KTlCa$_2$Br$_6$ (potassium thallium calcium bromide) [R3]; r2SCAN; absorption edge at α = 10 μm⁻¹ 4.971 eV; reflectivity R(λ = 589 nm) 9.140 %; refractive index at 589 nm 1.867; imaginary part of the refractive index at 589 nm 0.000; refractive index at 193 nm 2.073; imaginary part of the refractive index at 193 nm 1.159
CsGeBiBr$_6$ [P312]; vdW-DF-C09 (remark: doubtful: it relaxed to a cell whose proportions differ from the given one's by over 8%); computed band gap 2.6 eV
Ga$_6$AlP$_3$As$_4$ [Imm2]; PBEsol; electron band mass 0.08 m_e
cubic strontium titanium oxide, shear strain of +1.5% between the [001] and [110] directions; r2SCAN (remark: doubtful); directional harmonic mean hole mass ⟨1/m$_h$*⟩⁻¹ 1.151 m_e
Rb$_2$GeBr$_2$I$_2$ [I4/mmm], (001) biaxial strain, ε = -1%; LAK; electron band mass 0.20 m_e
CrN (chromium mononitride) [I4/mmm], (110) biaxial strain, ε = +2%; r2SCAN; volume 9 A^3/atom; vs experimental value: unstrained CrN (Fm-3m): volume 8.92 Å³/atom (diffraction)
Cd$_2$SeTe [P3m1], (11$\bar{2}$0) biaxial strain, ε = +1%; r2SCAN; volume 32 A^3/atom
Mg$_2$Hg$_3$SeTe$_4$ [Immm]; vdW-DF2 (remark: doubtful: it includes the strain energy of another functional's geometry); formation energy per atom -0.2 eV atom⁻¹
Ni3Sn-type Ni$_3$In; AM05; volume 12 A^3/atom
BaSrSi4 [P6/mmm]; WC; electronic density of states near the Fermi level (within about 0.4 eV) 0.510 states/eV per atom
TiBi$_2$FeO$_6$ (titanium bismuth iron oxide) [R$\bar{3}$], (0001) biaxial strain, ε$_∥$ = +3%, ε$_⊥$ = 0; PBEsol (remark: doubtful: the gap is so narrow that the bands may be crossed or inverted); computed band gap 0.0 eV
CrS (chromium monosulfide) [P6$_3$/mmc]; PBEsol (remark: not the ground state); electronic density of states near the Fermi level (within about 0.2 eV) 0.740 states/eV per atom; spin polarization near E$_F$ -0.04 %; largest atomic spin magnetic moment 2.213 Bohr magnetons; vs experimental value: CrS (monoclinic, C2/c): ordered moment 3.4 μB (for Cr, neutron diffraction)
C$_6$H$_6$N$_2$O$_5$ [P2$_1$/c], at 2 GPa; r2SCAN+D3(BJ); volume 9 A^3/atom; vs experimental value: C6H6N2O5 (P21/c) at ambient pressure: volume 10.14 Å³/atom (150 K, diffraction)
Mo$_4$GeC$_2$As [P$\bar{6}$m2]; PBEsol; formation energy per atom -0.2 eV atom⁻¹
Fe-Pt-Ni compound FePt$_4$Ni$_4$ [I4/mmm]; PBEsol; electronic density of states near the Fermi level (within about 0.2 eV) 0.960 states/eV per atom; spin polarization near E$_F$ -26.56 %; largest atomic spin magnetic moment 2.964 Bohr magnetons
MgNiC$_2$ (magnesium nickel carbide) [P4/nmm]; r2SCAN; volume 10 A^3/atom
Ba$_4$RhP (barium rhodium phosphide) [C2/m]; HSE06; electronic density of states near the Fermi level (within about 0.2 eV) 0.531 states/eV per atom
FrAgCu$_2$S$_2$ (francium silver copper sulfide) [C2/m], C2/m ordering, 33% unlike pairs; r2SCAN; crystallographic density D$_x$ 4.851 g/cm³; average nearest-neighbor distance 2.444 angstrom; lattice parameter along the a axis 9.418 angstrom; lattice parameter b 5.730 angstrom; lattice constant c 13.25 angstrom; β angle of the conventional unit cell 90.08 deg
NaHSe [P21/m]; HSE06; computed minimum direct band gap 3.502 eV; G$_H$ 7.19 GPa; aggregate Young's modulus Y (VRH) 19.05 GPa; ν$_H$ 0.324; speed of sound (longitudinal, polycrystalline) 3.088 km s⁻¹; S-wave velocity of the polycrystalline material 1.576 km s⁻¹
PdSnTeSe$_3$ [P2$_1$], +1% uniaxial deformation along [010]; r2SCAN; maximum distance from Pd to its first-shell neighbors 2.798 angstrom; mean lateral strain ε$_{lat}$ -0.350 %
Ta-Nb-Au-Ag compound TaNbAu$_8$Ag$_2$ [P4/mmm], +1.5% uniaxial deformation along [001]; WC; electronic density of states near the Fermi level (within about 0.4 eV) 0.470 states/eV per atom
Y$_2$InGaC$_2$O$_2$ [P3m1]; SevenNet-0+D3(BJ) (machine-learned potential); volume 15 A^3/atom
Zr-Ta-Cr compound Zr$_2$Ta$_3$Cr [R$\bar{3}$m]; HSEsol; electronic density of states near the Fermi level (within about 0.2 eV) 0.802 states/eV per atom
MgMnSe$_2$ (magnesium manganese selenide) [P$\bar{4}$m2]; HSE06 (remark: doubtful: it includes the strain energy of another functional's geometry); formation energy per atom -1.2 eV atom⁻¹
In3Al2N2P3 [R3m], -1% biaxial strain in the (0001) plane; GAM; computed band gap 0.0 eV
C$_{18}$H$_{12}$Br$_4$ [P$\bar{1}$]; HSE06+D3(BJ) (remark: doubtful: the cell isn't fully relaxed); volume 13 A^3/atom
MgSiS3 [C2/c]; r2SCAN+rVV10; directional harmonic mean hole mass ⟨1/m$_h$*⟩⁻¹ 1.117 m_e
C8H6N2O2Se4 [P-1]; optB88-vdW; formation energy per atom -0.1 eV atom⁻¹
Sc-Ag-Cd compound ScAgCd$_2$ [Fm$\bar{3}$m]; r2SCAN; electronic density of states near the Fermi level (within about 0.2 eV) 0.432 states/eV per atom; mean Fermi speed 5.864 10⁵ m/s; G$_H$ 26.31 GPa; aggregate Young's modulus Y (VRH) 71.17 GPa; elastic tensor component C$_{11}$ 89.80 GPa; elastic tensor component C$_{12}$ 75.88 GPa
AlSiO$_3$ [P$\bar{3}$1m], (0001) biaxial strain, ε$_∥$ = +1.5%, ε$_⊥$ = 0; QSGW; computed minimum direct band gap 9.082 eV
Zn$_5$Te$_2$SSe$_2$ [P1], P1 ordering, 50% unlike pairs; Stillinger-Weber (force field); volume 24 A^3/atom
Ni$_2$Se$_3$ (nickel selenide) [R$\bar{3}$m], keeping the Pt$_2$Se$_3$ lattice; rev-vdW-DF2; electronic density of states near the Fermi level (within about 0.2 eV) 0.652 states/eV per atom